Calculated properties

Q: What does PBEsol give for monoclinic ordered ZnSe0.5S0.25Te0.25 in Pm, no. 6 ((010) in-plane biaxial strain of +0.75%)?
A: The lattice constant a is 6.990 Å, the lattice constant b is 3.993 Å, the lattice constant c is 6.995 Å, the density is 5.220 g/cm³, the mean distance to the nearest neighbour is 2.417 Å and the shortest distance from S to its first shell of neighbours is 2.336 Å.

Task: estimate the PBE+U result for orthorhombic CsNiCrF6 in Imma, no. 74.
Answer: lattice constant a 7.376 Å, lattice constant b 7.418 Å and lattice constant c 10.49 Å

In experiments on La2CuO4 (Cmce), a = 3.807, c = 13.17 Å (distorted K2NiF4 type, pseudo-tetragonal cell, on the paper's own axes) and the density is 7.03 g/cm³ (single crystal, annealed in N2).
Task: estimate the PBE result for orthorhombic La2CuO4.
Answer: lattice constant a 5.339 Å, lattice constant b 13.13 Å, lattice constant c 5.594 Å, density 6.867 g/cm³ and mean distance to the nearest neighbour 2.158 Å

Q: What does PBE give for trigonal TiSiC2 in P3m1, no. 156 ((0001) in-plane biaxial strain of +2%)?
A: The lattice constant a is 3.314 Å, the lattice constant c is 5.034 Å, the density is 3.467 g/cm³, the mean distance to the nearest neighbour is 1.933 Å, the shortest distance from C to its first shell of neighbours is 1.886 Å and the longest distance from C to its first shell of neighbours is 2.128 Å.

Task: estimate the PBE+D3(BJ) result for CuGaF4 in Cmmm.
Answer: lattice constant a 6.781 Å, lattice constant c 3.080 Å, density 4.571 g/cm³ and mean distance to the nearest neighbour 1.971 Å

Task: estimate the PBEsol result for MnFe4 in R-3m (remark: doubtful).
Answer: lattice constant a 2.414 Å, lattice constant c 29.58 Å, density 9.291 g/cm³ and mean distance to the nearest neighbour 2.406 Å

Q: What does r2SCAN give for monoclinic ordered SnS1.25Se0.5Te0.25 in Cm, no. 8?
A: The lattice constant a is 13.05 Å, the lattice constant b is 7.613 Å, the lattice constant c is 7.578 Å, the density is 4.908 g/cm³, the mean distance to the nearest neighbour is 2.634 Å and the β of the conventional cell is 124.2 °.

Q: What does PBEsol give for monoclinic Y3In2Al2GaN8 in Cm, no. 8 (uniaxial [100] strain of -2.4%)?
A: The lattice constant a is 20.58 Å, the lattice constant b is 3.239 Å, the lattice constant c is 5.651 Å, the density is 6.483 g/cm³, the mean distance to the nearest neighbour is 2.179 Å and the shortest distance from Al to its first shell of neighbours is 2.073 Å.

Q: What does r2SCAN give for triclinic Sc3Al2InN6 in P1, no. 1 (chemically ordered, Cm)?
A: The lattice constant a is 4.472 Å, the lattice constant b is 5.385 Å, the lattice constant c is 6.161 Å, the density is 5.025 g/cm³ and the mean distance to the nearest neighbour is 2.118 Å.

Task: estimate the PBE result for trigonal ordered Sn0.75Si0.75Ge0.5C in P3m1, no. 156 (at 20 GPa).
Answer: lattice constant a 3.173 Å, lattice constant c 19.73 Å, density 6.115 g/cm³ and mean distance to the nearest neighbour 2.058 Å

As measured, BiFeO3 (R3c) has a density of 8.31 g/cm³ (polycrystal, pycnometer).
Task: estimate the PBEsol result for rhombohedral BiFeO3 in R3m, no. 160.
Answer: lattice constant a 5.439 Å, lattice constant c 6.898 Å, density 8.819 g/cm³ and mean distance to the nearest neighbour 1.989 Å

Q: What does PBE give for hexagonal NaSrP in P-62m, no. 189?
A: The lattice constant a is 7.699 Å, the lattice constant c is 4.497 Å, the density is 3.055 g/cm³, the mean distance to the nearest neighbour is 3.022 Å, the shortest distance from Na to its first shell of neighbours is 2.920 Å and the longest distance from Na to its first shell of neighbours is 3.570 Å.

Q: What does PBEsol give for monoclinic ordered La4N2S1.5Se1.5 in Pm, no. 6 ((001) in-plane biaxial strain of -1.5%)?
A: The lattice constant a is 6.946 Å, the lattice constant b is 3.984 Å, the lattice constant c is 15.58 Å, the density is 5.780 g/cm³, the mean distance to the nearest neighbour is 2.553 Å and the shortest distance from N to its first shell of neighbours is 2.321 Å.

When YTiGe (P4/nmm) is measured, a = 4.034, c = 7.6 Å (powder X-ray diffraction).
Q: What does PBEsol give for tetragonal YTiGe in P4/nmm, no. 129?
A: The lattice constant a is 4.011 Å, the lattice constant c is 7.584 Å, the density is 5.699 g/cm³, the mean distance to the nearest neighbour is 2.796 Å, the shortest distance from Ge to its first shell of neighbours is 2.727 Å and the longest distance from Ge to its first shell of neighbours is 3.132 Å.

Task: estimate the PBEsol result for a 2D sheet of Sb2SeTe2.
Answer: lattice constant a 4.155 Å, mean distance to the nearest neighbour 2.936 Å, height between the outermost atoms 7.225 Å, shortest distance from Sb to its first shell of neighbours 2.804 Å and longest distance from Sb to its first shell of neighbours 3.131 Å

Q: What does PBE+U give for tetragonal GdNb2Pd8Cu in I4/mmm, no. 139?
A: The lattice constant a is 4.008 Å and the lattice constant c is 24.33 Å.